Simulation summary

crystal  symmetry  case  theory  remark  volume [Å³ per atom]  measured
MoRh  P4/mmm  -  GGA-PBEsol  -  14.3  -
WVS₄  Cmm2  -  rev-vdW-DF2  -  17.6  -
CrFeGe₂  Fm3̄m  -  DFT-LDA  -  12.0  -
LaBrClI  P1̄  2 + 2 superlattice  HSE06 hybrid DFT  -  32.4  -
Zr₂C  P3̄m1  -  PET-OMat-S (machine-learned potential)  -  17.4  -
Y₂CrFeIn  Pmma  2 + 2 superlattice  PET-OMat-S (machine-learned potential)  -  21.6  -
BaCa2SnO  P4/mmm  -  MACE-MPA-0+D3(BJ) (machine-learned potential)  -  25.7  -
MgZnC  P4/nmm  3 + 3 superlattice  HSE06 hybrid DFT  -  12.3  -
WO₃  P6₃  -  GGA-PBEsol  -  11.9  WO3 (P21/c): volume 13.24 Å³/atom (diffraction)
TiNb  P6̄m2  3 + 3 superlattice  PET-MAD-S 1.6 (machine-learned potential)  -  18.1  -
Ba₂Ca₂SeSTe₂  Pm  1 + 1 superlattice  r2SCAN meta-GGA  -  33.6  -
HgInGaS₄  P2  2 + 2 superlattice  GGA-PBEsol  -  23.7  -
Ca₂Ir₃Pb  R3̄m  -  MACE-MPA-0 (machine-learned potential)  -  20.0  -
ZrSnS₂Te₂  Cm  -  rVV10  -  28.8  -
BaSrCu₆Si₂  P4̄m2  1 + 1 superlattice  GGA-PBEsol  -  17.8  -
Cs₂MnCdBr₆  P6̄m2  2 + 2 superlattice  PET-OMat-S (machine-learned potential)  not the ground state  36.3  -
CsKCAs2  Cm  1 + 1 superlattice  GGA-PBEsol  -  35.2  -
GdInO₃  P3m1  1 + 1 superlattice  SevenNet-l3i5 (machine-learned potential)  -  13.8  GdInO3 (P63cm): volume 14.27 Å³/atom (273 K, diffraction)
L12 TiIr3  Pm-3m  -  r2SCAN meta-GGA  -  14.3  volume 14.21 Å³/atom (diffraction)
wurtzite InAs  -  -  GGA-PBEsol  -  28.2  InAs (F-43m): volume 27.79 Å³/atom (diffraction)
TaCoMo  Imma  1 + 1 superlattice  PET-OMat-S (machine-learned potential)  -  14.9  -
Pb₅SnS₆  P4/mmm  -  HISS  -  26.0  -
Mo₄AlRuN₂  P6̄m2  2 + 2 superlattice  r2SCAN meta-GGA  -  12.6  -
LiIr₂Sn₂  Pmmn  -  GGA-PBEsol  -  17.9  -